DFT results

When intermetallic ThPtGa in P6̄2m is calculated with r²SCAN, the formation energy is -1.1 eV/atom.
We ran r2SCAN+rVV10 on CsYS2 in R-3m and found that its formation energy is -2.2 eV/atom.
We ran r2SCAN+rVV10 on Al₂SnS₄ (aluminum tin sulfide) in Cccm and found that its formation energy is -1.0 eV/atom.
When Rb3SbS3 in P213 is calculated with r²SCAN, the formation energy is -1.2 eV/atom.
We ran r²SCAN on ErWB₄ (erbium tungsten boride) in Pbam and found that its formation energy is -0.7 eV/atom.
We ran r2SCAN+U on Fe₅Cr(PO₄)₆ in P1 and found that its formation energy is -2.2 eV/atom.
We ran r2SCAN+rVV10 on Na₂ZnI₄ (sodium zinc iodide) in Pnma and found that its formation energy is -1.1 eV/atom.
In experiments on Sr2SiO4 (P21/c), the formation enthalpy is -2329 kJ/mol (monoclinic). When β-Sr2SiO4 in P21/c is calculated with r2SCAN+rVV10, the formation energy is -3.4 eV/atom.
We ran r²SCAN on ordered Ba₀.₅Ca₀.₅TiO₃ in Amm2 and found that its formation energy is -3.4 eV/atom.
Experimentally, Ta2N (P-31m) has a formation enthalpy of -270.7 kJ/mol (298.15 K, combustion bomb calorimetry). When β-ditantalum nitride is calculated with r²SCAN, the formation energy is -1.0 eV/atom.
We ran r²SCAN on Sr2Rh2Sb in C2/c and found that its formation energy is -0.7 eV/atom.
When As2Te2S in P21/c is calculated with r2SCAN+rVV10, the formation energy is 0.0 eV/atom.